Calculated properties

potassium telluride (#225) was studied in r2SCAN+D3, where its calculated VBM–CBM gap equals 2.6 eV.

silver pyrovanadate (#61) (with r2SCAN cell and atomic positions) was studied in G0W0 from r2SCAN, plus r2SCAN's shift by spin-orbit coupling, where its calculated VBM–CBM gap equals 2.7 eV.

rock-salt VO (Fm-3m) (on the r2SCAN+U structure) was studied in G0W0 from HSE06 with spin-orbit coupling, where its calculated VBM–CBM gap equals 3.3 eV.

Within CAM-B3LYP, orthorhombic LuFeO₃ (#62) (DFT+U geometry obtained with the r2SCAN functional) is found to have a calculated VBM–CBM gap of 6.8 eV. Measurements on it find an optical gap of 2.06 eV (taking the gap as direct, at an unstated temperature, from a Tauc plot of absorbance, on a powder).

CaMg₂Bi₂ (#164) (geometry optimized at the r²SCAN+rVV10 level) was studied in r2SCAN0, where its calculated VBM–CBM gap equals 2.0 eV.

Within BEEF-vdW, Bi4Ge3O12 (I-43d) is found to have a calculated VBM–CBM gap of 3.6 eV. Measurements on Bi4Ge3O12 (I-43d) find a band gap of 4.1 eV (eulytite, 298 K, approximate value).

KEuPSe₄ (#11) was studied in B3LYP, where its calculated VBM–CBM gap equals 2.1 eV. Experimentally, it has a band gap of 1.88 eV.

tetragonal zinc difluoride was studied in HSEsol, where its calculated VBM–CBM gap equals 6.1 eV. In experiments on ZnF2 (P42/mnm), the band gap is 7.0 eV.

Within BEEF-vdW, pyrite-type PtSb2 (Pa-3) is found to have a calculated VBM–CBM gap of 0.0 eV. As measured, it has a band gap of 0.1 eV (indirect, approximate, optical absorption).

Within r2SCAN0, spinel tin(IV) nitride (#227) (with r2SCAN cell and atomic positions) is found to have a calculated VBM–CBM gap of 2.6 eV. As measured, Sn3N4 (Fd-3m) has a band gap of 1.55 eV (γ, spinel).

Within LAK, scheelite-type PWO (#88) is found to have a calculated VBM–CBM gap of 4.0 eV. Measurements on PbWO4 (I41/a) find a band gap of 4.7 eV (thermoluminescence and photocurrent).

Within hybrid DFT (HSE06), orthorhombic calcium chloride (#58) is found to have a calculated VBM–CBM gap of 6.8 eV. Measurements on it find a band gap of 10.5 eV (single crystal, XPS and quantum yield).

Within HLE17, calomel (mercury(I) chloride) (geometry optimized at the r²SCAN+rVV10 level) is found to have a calculated VBM–CBM gap of 2.7 eV. Measurements on HgCl (I4/mmm) find a band gap of 3.5 eV.

Within QSGW, TlCl (Pm-3m) (on the r2SCAN+rVV10 structure) is found to have a calculated VBM–CBM gap of 4.3 eV. Experiment gives TlCl (Pm-3m) a band gap of 3.2 eV (cubic).

Within HSE06, corrected for spin-orbit coupling, antimony telluroiodide (#12) is found to have a calculated VBM–CBM gap of 1.2 eV. When SbTeI (phase not stated) is measured, the optical gap is 1.25 eV (along c, light polarised E parallel to c).

Within LAK, Li2Mo2O5(SeO3)2 (Pmn21) (on the r2SCAN structure) is found to have a calculated VBM–CBM gap of 2.7 eV.